{"formula": "TiMoN2", "sg": "Pnnm", "xc": "PET-MAD-S 1.6 (machine-learned potential)", "remark": "without LO-TO splitting", "highest zone-center phonon frequency [cm-1]": 541}
{"formula": "ScYS3", "sg": "R3c", "xc": "PET-OMat-S (machine-learned potential)", "remark": "without LO-TO splitting", "highest zone-center phonon frequency [cm-1]": 330}
{"formula": "Sc5Pd", "sg": "C2/m", "xc": "PET-MAD-S 1.6 (machine-learned potential)", "remark": "without LO-TO splitting", "highest zone-center phonon frequency [cm-1]": 230}
{"formula": "MgMoN2", "sg": "P63mc", "xc": "PET-OMat-S (machine-learned potential)", "remark": "without LO-TO splitting", "highest zone-center phonon frequency [cm-1]": 787}
{"formula": "PbSe2", "sg": "I4/mcm", "case": "+1.5% uniaxial strain along [100], other dimensions held", "xc": "optB88-vdW", "remark": "without LO-TO splitting", "highest zone-center phonon frequency [cm-1]": 244}
{"formula": "zinc-blende copper(I) bromide", "observed": "highest zone-centre phonon 138 cm⁻¹ (single crystal, 80 K, Raman)", "xc": "HSE06", "remark": "without LO-TO splitting", "highest zone-center phonon frequency [cm-1]": 125}
{"formula": "Ga3AlAs2Sb2", "sg": "Pmm2", "case": "+1.6% biaxial strain in the (100) plane", "xc": "MACE-MPA-0+D3(BJ) (machine-learned potential)", "remark": "without LO-TO splitting", "highest zone-center phonon frequency [cm-1]": 321}
{"formula": "AgC2N3", "sg": "Pnma", "case": "-1% biaxial strain in the (001) plane", "xc": "PBEsol", "remark": "without LO-TO splitting", "highest zone-center phonon frequency [cm-1]": 2337}
{"formula": "Ta3C2", "sg": "R-3c", "xc": "PBEsol", "remark": "without LO-TO splitting", "highest zone-center phonon frequency [cm-1]": 708}
{"formula": "In3AlAs4", "sg": "Pm", "case": "on the lattice of In3AlSb4", "xc": "PBEsol", "remark": "without LO-TO splitting", "highest zone-center phonon frequency [cm-1]": 247}
{"formula": "Ni3Zn2Al", "sg": "Cmmm", "xc": "HSE06", "remark": "without LO-TO splitting", "highest zone-center phonon frequency [cm-1]": 325}
{"formula": "Ti3MoCuNi", "sg": "I4/mmm", "case": "+2% biaxial strain in the (110) plane", "xc": "CHGNet 0.3.0 (machine-learned potential)", "remark": "without LO-TO splitting", "highest zone-center phonon frequency [cm-1]": 194}
{"formula": "Mg3HgS4", "sg": "Cmmm", "xc": "r2SCAN", "remark": "without LO-TO splitting", "highest zone-center phonon frequency [cm-1]": 319}
{"formula": "Mn7S3Te4", "sg": "Imm2", "case": "on the lattice of Zn7S3Te4", "xc": "MACE-MPA-0 (machine-learned potential)", "remark": "without LO-TO splitting", "highest zone-center phonon frequency [cm-1]": 314}
{"formula": "Cu2CdSiSSe3", "sg": "Cm", "xc": "PBE0", "remark": "without LO-TO splitting", "highest zone-center phonon frequency [cm-1]": 480}
{"formula": "H2HgNCl", "sg": "Pmma", "case": "+0.5% uniaxial strain along [010]", "xc": "r2SCAN+D3(BJ)", "remark": "without LO-TO splitting", "highest zone-center phonon frequency [cm-1]": 3366}